First-principles data

[r2SCAN] TiO in #216: atomic volume = 12 Å³ per atom [experiment: TiO (Fm-3m): volume 9.11 Å³/atom (diffraction)]
[r2SCAN+D3(BJ)] C₁₂H₁₂N₂S₂ in #2: atomic volume = 10 Å³ per atom
[PBEsol] ordered In₀.₄Ga₀.₆P in #44, +1.6% isotropic strain within the (100) plane: atomic volume = 23 Å³ per atom
[PBEsol] MgZrPdCd in #216: atomic volume = 18 Å³ per atom
[SevenNet-0 (machine-learned potential)] LaPtGe₂ in #63: atomic volume = 22 Å³ per atom
[vdW-DF2] Ga6AlBN4As4 in P1, +1.5% biaxial strain in the (001) plane (remark: doubtful: the cells may differ in a second way, such as a distortion that only some of them made, so their differences needn't come from the stated change): atomic volume = 18 Å³ per atom
[r2SCAN] CsKH₂I₄ in #97: atomic volume = 39 Å³ per atom
[r2SCAN+D3(BJ)] C₄H₃N₃ in #7, +4.5% [001] uniaxial strain: atomic volume = 11 Å³ per atom [experiment: unstrained C4H3N3 (Pc): volume 10.74 Å³/atom (158 K, diffraction)]
[SevenNet-0 (machine-learned potential)] Sr₄Au₄AsPBi₂ in #156 (remark: doubtful): atomic volume = 28 Å³ per atom
[HSE06] S in Pm-3m, at 1.5 GPa: atomic volume = 16 Å³ per atom [experiment: S (Fddd) at ambient pressure: volume 25.52 Å³/atom (diffraction)]
[r2SCAN+rVV10] L12 Fe₃Ga, -1.5% [111] uniaxial strain: atomic volume = 12 Å³ per atom [experiment: unstrained Fe3Ga (Pm-3m): volume 12.67 Å³/atom (diffraction)]
[HSE06+D3] C₄H₅N₃O₂ in #1, -1.5% [100] uniaxial strain: atomic volume = 10 Å³ per atom [experiment: unstrained C4H5N3O2 (P1): volume 9.69 Å³/atom (105 K, diffraction)]
[PBEsol+SOC] ZrPo in P63/mmc, +0.5% uniaxial strain along [1-100]: atomic volume = 25 Å³ per atom [experiment: unstrained ZrPo (P63/mmc): volume 24.30 Å³/atom (diffraction)]
[vdW-DF-cx] AgBiTe₂ in #166, P3̄m1 starting geometry: atomic volume = 29 Å³ per atom [experiment: AgBiTe2 (P-3m1): volume 29.89 Å³/atom (diffraction)]
[GFN1-xTB (tight binding)] MoRu₈ in #139: atomic volume = 15 Å³ per atom
[MACE-MPA-0+D3(BJ) (machine-learned potential)] Sr4Te3 in R-3m, -0.8% uniaxial strain along [1-100]: atomic volume = 40 Å³ per atom
[PBEsol] LuCuSSe in #12: atomic volume = 20 Å³ per atom
[r2SCAN] Pd₄Ir₄Si₃Ge in #107: atomic volume = 15 Å³ per atom
[MS2] MnAu₂Sn in #225, +1.5% [111] uniaxial strain: atomic volume = 18 Å³ per atom
[r2SCAN] ordered Ga₀.₆Al₀.₄As in #119, +1.5% [100] uniaxial strain: atomic volume = 23 Å³ per atom
[GFN1-xTB (tight binding)] Nb10Mo in C2/m, at 2 GPa: atomic volume = 18 Å³ per atom
[PBEsol] LuGa₃ in #139: atomic volume = 18 Å³ per atom [experiment: LuGa3 (Pm-3m): volume 18.11 Å³/atom (diffraction)]
[r2SCAN] Mg2Zn2STe3 in R3m: atomic volume = 29 Å³ per atom
[rev-vdW-DF2] ZrTaS₂Te₂ in #156, -2.4% [11̄00] uniaxial strain: atomic volume = 24 Å³ per atom
[PBEsol] Ga2B2N3Sb in R3m: atomic volume = 12 Å³ per atom
[rVV10] KrF₃ in #14, P = 1.5 GPa: atomic volume = 15 Å³ per atom
[r2SCAN] Na₂ScCoO₄ in #10: atomic volume = 10 Å³ per atom
[PBEsol] ZrMoWO8 in Cm, -0.75% uniaxial strain along [010]: atomic volume = 17 Å³ per atom
[rev-vdW-DF2] WMo₃S₂Se₆ in #187: atomic volume = 20 Å³ per atom
[MACE-MPA-0 (machine-learned potential)] La₂NiCuSi₄ in #38, -1.2% isotropic strain within the (001) plane: atomic volume = 18 Å³ per atom
[PBEsol] Ni₃Ge in #225: atomic volume = 11 Å³ per atom
[CHGNet 0.3.0 (machine-learned potential)] Pt₄MgGa₅ in #8: atomic volume = 17 Å³ per atom